Simulation summary

- SiO2 (P6222), +0.5% biaxial strain in the (0001) plane: PET-OMat-S (machine-learned potential) energy relative to the unstrained cell 0.321 meV/atom, mean in-plane stress, positive in tension 0.736 GPa
- Rb₄PtPdC₄ (P-3m1), biaxial ε∥ = -3%, (0001) plane: PET-MAD-S 1.6 (machine-learned potential) volume 24.5 Å³ per atom
- rhombohedral NaNbO₃ (R3c): GGA-PBE density 4.404 g/cm³, mean distance to the nearest neighbour 2.002 Å, lattice constant a 5.546 Å, lattice constant c 13.92 Å, mean distance from the Na site to its 6 nearest neighbours 2.497 Å; vs measured: a = 5.486, c = 13.73 Å (84 K, diffraction); NaNbO3 (lueshite, Pbcm): density 4.575 g/cm³ (X-ray density)
- TiSiC₂ (P3m1), lattice fixed to that of ZrSiC₂: GGA-PBEsol (remark: doubtful) hole mass (harmonic mean over directions) 0.822 m_e
- RuNi₃Ge₃Si (Pm), biaxial ε∥ = +2.4%, (001) plane: GGA-PBE volume 14.1 Å³ per atom
- simple cubic Sn: PET-OMat-S (machine-learned potential) bulk modulus 47 GPa; vs measured: Sn (I41/amd): bulk modulus 53 GPa
- TlGaPAs (P3m1), uniaxial [0001] strain of +1%: MACE-MPA-0 (machine-learned potential) energy relative to the unstrained cell 0.651 meV/atom, uniaxial stress, positive in tension 0.813 GPa
- Al₃As₂Sb (P3m1), biaxial ε∥ = +1%, (10-10) plane: r²SCAN electron effective mass 0.34 electron masses
- InAl2BP4 (P3m1), -0.75% uniaxial strain along [0001]: r²SCAN volume 19.5 Å³ per atom
- Ag₂NiSn (Fm-3m): GGA-PBE formation energy 0.17 eV per atom
- PbSiGe₂ (R3m): GGA-PBEsol density 6.065 g/cm³, mean distance to the nearest neighbour 2.485 Å, lattice constant a 4.167 Å, lattice constant c 20.78 Å, mean distance from the Pb site to its 4 nearest neighbours 2.667 Å
- Ti2MoPtSi4 (Pm): PET-OMAD-S (machine-learned potential) shear modulus (Hill average) 55.32 GPa, Young's modulus (Hill average) 149.2 GPa, Poisson's ratio (Hill average) 0.348, longitudinal speed of sound in a polycrystal 5.730 km/s, transverse speed of sound in a polycrystal 2.767 km/s, elastic Debye temperature 381.2 K
- CuGaSeTe (I2₁2₁2₁): GGA-PBEsol formation energy -0.32 eV per atom
- Mg2CdZnO4 (Pm), -2% biaxial strain in the (001) plane: GGA-PBEsol energy relative to the unstrained cell 5.018 meV/atom, mean in-plane stress, positive in tension -2.954 GPa
- SnO₂ (P3₂21): PBE+D3(BJ) formation energy -1.19 eV per atom; vs measured: SnO2 (rutile, P42/mnm): formation enthalpy -138.8 kcal/mol
- KScBr₄ (Cmmm), under +1.5% shear between [001] and [100]: LDA (remark: doubtful) electron effective mass 1.42 electron masses